Formula	Space group	Case	experimental value	Functional	Result
cubic TiS2	Fd-3m	+2% biaxial strain in the (110) plane	unstrained TiS2 (P-3m1): density = 3.24 g/cm³	r2SCAN	mass density 3.061 g/cm^3; ⟨d_NN⟩ 2.435 Å; shortest bond length from Ti to its first coordination sphere 2.428 Å; maximum first-shell Ti–neighbour separation r_max 2.447 Å; lattice strain perpendicular to the (110) planes -0.996 %
Nb2TaIrO8	Imm2	-	-	r2SCAN	mass density 8.188 g/cm^3; ⟨d_NN⟩ 2.006 Å; unit-cell parameter a 6.879 Å; b lattice parameter 6.910 Å; cell length c 5.861 Å; average distance from the Ta site to its 6 nearest neighbors 2.019 Å
Yb4Sb2O	I4/mmm	-	-	PBEsol	mass density 9.527 g/cm^3; ⟨d_NN⟩ 2.608 Å; unit-cell parameter a 4.581 Å; cell length c 15.81 Å; average distance from the Yb site to the atoms in its nearest-neighbour shell 2.373 Å
Pd3In2	P-3m1	-	-	PBEsol	mass density 9.862 g/cm^3; ⟨d_NN⟩ 2.696 Å; unit-cell parameter a 4.429 Å; cell length c 5.442 Å; average distance from the Pd site to the atoms in its nearest-neighbour shell 2.814 Å
MoV2C	Cmcm	-	-	r2SCAN	mass density 7.721 g/cm^3; ⟨d_NN⟩ 2.213 Å; unit-cell parameter a 3.040 Å; b lattice parameter 8.718 Å; cell length c 6.811 Å; average distance from the Mo site to its 15 nearest neighbors 2.724 Å
InGa4P2Bi3	Imm2	-	-	r2SCAN	mass density 6.483 g/cm^3; ⟨d_NN⟩ 2.534 Å; unit-cell parameter a 4.250 Å; b lattice parameter 21.79 Å; cell length c 5.990 Å; average distance from the Bi site to its 4 nearest neighbors 2.766 Å
SnF4	C2/c	-	SnF4 (I4/mmm): density = 4.78 g/cm³ (292 K)	r2SCAN+D3(BJ)	mass density 5.634 g/cm^3; ⟨d_NN⟩ 2.080 Å; unit-cell parameter a 9.829 Å; b lattice parameter 4.881 Å; cell length c 4.874 Å; interaxial angle β in the conventional cell 101.0 degrees
Cs2FeF6	P-3m1	spins alternating (10-10) planes	-	PBEsol	mass density 4.527 g/cm^3; ⟨d_NN⟩ 2.111 Å
Sc3SbSe2Te4	Pm	-	-	r2SCAN+D3(BJ)	mass density 5.397 g/cm^3; ⟨d_NN⟩ 2.792 Å; unit-cell parameter a 7.082 Å; b lattice parameter 4.023 Å; cell length c 10.28 Å; interaxial angle β in the conventional cell 103.6 degrees
Mo4W5	C2/m	-	-	r2SCAN	mass density 15.16 g/cm^3; ⟨d_NN⟩ 2.738 Å; unit-cell parameter a 9.491 Å; b lattice parameter 4.479 Å; cell length c 8.218 Å; interaxial angle β in the conventional cell 125.2 degrees
HfW2N3	P2_1/m	-	-	PBEsol	mass density 15.61 g/cm^3; ⟨d_NN⟩ 2.123 Å; unit-cell parameter a 5.418 Å; b lattice parameter 2.995 Å; cell length c 7.721 Å; interaxial angle β in the conventional cell 92.94 degrees
KNbS3	Amm2	-	-	PBEsol	mass density 3.292 g/cm^3; ⟨d_NN⟩ 2.477 Å; unit-cell parameter a 4.632 Å; b lattice parameter 6.913 Å; cell length c 7.191 Å; average distance from the S site to the atoms in its nearest-neighbour shell 2.331 Å
Ag2CoSnS4	I-4	-	-	PBEsol	mass density 5.054 g/cm^3; ⟨d_NN⟩ 2.306 Å; unit-cell parameter a 5.621 Å; cell length c 10.85 Å; average distance from the Co site to its 4 nearest neighbors 2.200 Å
L12 Fe3Pt	Pm-3m	-	a = 3.727 Å	PBEsol	mass density 11.99 g/cm^3; ⟨d_NN⟩ 2.609 Å; unit-cell parameter a 3.689 Å; shortest Pt–X distance (X any atom) 2.609 Å
PbSb2O6	Pmma	-	-	r2SCAN	mass density 7.433 g/cm^3; ⟨d_NN⟩ 2.023 Å; unit-cell parameter a 10.17 Å; b lattice parameter 3.851 Å; cell length c 6.237 Å; average distance from the Sb site to its 6 nearest neighbors 1.970 Å
ordered Sn0.75Ge0.25Te	P2/c	-	-	PBEsol	mass density 6.561 g/cm^3; ⟨d_NN⟩ 3.043 Å; unit-cell parameter a 7.605 Å; b lattice parameter 8.743 Å; cell length c 7.580 Å; interaxial angle β in the conventional cell 109.4 degrees